According to DFT (PBEsol), ordered Rb<sub>0.5</sub>K<sub>1.5</sub>S in P-4m2 (using the CsK<sub>3</sub>S<sub>2</sub> cell parameters) has a min. optical phonon freq. at Γ (imag. as negative) of 59.20 cm⁻¹.

According to MACE-MPA-0 (machine-learned potential), InPd<sub>2</sub>Ta in P4/mmm has a min. optical phonon freq. at Γ (imag. as negative) of 78.24 cm⁻¹.

According to PET-MAD-S 1.6 (machine-learned potential), chalcopyrite CuGaS2 in I-42d (+0.75% biaxial strain in the (001) plane) has a min. optical phonon freq. at Γ (imag. as negative) of 73.49 cm⁻¹.

According to r2SCAN meta-GGA, shandite-type In<sub>2</sub>Ni<sub>3</sub>Se<sub>2</sub> has a min. optical phonon freq. at Γ (imag. as negative) of 75.81 cm⁻¹.

At the HSE06 hybrid DFT level, InTi<sub>2</sub>Hf<sub>3</sub> in Cmmm (under 3 GPa) shows a min. optical phonon freq. at Γ (imag. as negative) of 97.08 cm⁻¹.

At the r2SCAN meta-GGA level, KLiTlTaSe4 in I222 shows a min. optical phonon freq. at Γ (imag. as negative) of 17.60 cm⁻¹, an average electronic part of the relative permittivity of 5.681 and a static refractive index n(0) averaged over directions of 2.384.

At the vdW-DF level, HgP<sub>2</sub> in P6<sub>3</sub>/mmc (under 4 GPa) (remark: doubtful: it relaxed to a cell whose proportions differ from the given one's by over 8%) shows a min. optical phonon freq. at Γ (imag. as negative) of 28.85 cm⁻¹.

According to DFT-LDA, SrSnS2 in R-3m (on the lattice of SrPbS2) has a min. optical phonon freq. at Γ (imag. as negative) of 64.37 cm⁻¹.

At the HSE12+SOC level, B2 MgAu in Pm-3m (ε<sub>biax</sub> = +0.75% in the (001) plane) (remark: doubtful: the k-mesh, or the interpolation on it, may be too coarse) shows a min. optical phonon freq. at Γ (imag. as negative) of 198.4 cm⁻¹.

As measured, SrHfO3 (Pnma) has a thermal conductivity of 5.2 W/(m K) (at 300 K). As measured, SrHfO3 (orthorhombic perovskite, Pnma) has a thermal conductivity of 4.54 W/(m K) (ceramic, 298 K, 91% dense, laser flash). At the DFT (PBEsol) level, strontium hafnate in R-3 shows a min. optical phonon freq. at Γ (imag. as negative) of 113.9 cm⁻¹, a directionally averaged lattice thermal conductivity κ<sub>L</sub> at 300 K of 7.165 W m⁻¹ K⁻¹, a lattice thermal conductivity perpendicular to the c axis at 300 K of 7.971 W m⁻¹ K⁻¹ and a mean phonon thermal conductivity κ<sub>ph</sub> at 300 K, excluding phonon-isotope scattering of 7.181 W m⁻¹ K⁻¹.

At the HSE06 hybrid DFT level, YCo2P2 in I4/mmm shows a min. optical phonon freq. at Γ (imag. as negative) of 172.3 cm⁻¹.

At the r2SCAN meta-GGA level, Cu<sub>2</sub>Nb in Immm (using the NbNi<sub>2</sub> cell parameters) shows a min. optical phonon freq. at Γ (imag. as negative) of 167.3 cm⁻¹.

At the DFT (PBEsol) level, Sn<sub>2</sub>InAg in P4/mmm shows a min. optical phonon freq. at Γ (imag. as negative) of 39.97 cm⁻¹.

At the HSE06 hybrid DFT level, CdCu<sub>2</sub>GeS<sub>3</sub>Se in Cm shows a min. optical phonon freq. at Γ (imag. as negative) of 59.05 cm⁻¹.

According to DFT (PBEsol), delafossite copper gallium oxide (ε<sub>biax</sub> = +1% in the (10-10) plane) has a min. optical phonon freq. at Γ (imag. as negative) of 130.1 cm⁻¹.

At the PET-OMat-S (machine-learned potential) level, Ga3Al3P2Sb4 in P3m1 shows a min. optical phonon freq. at Γ (imag. as negative) of 30.02 cm⁻¹.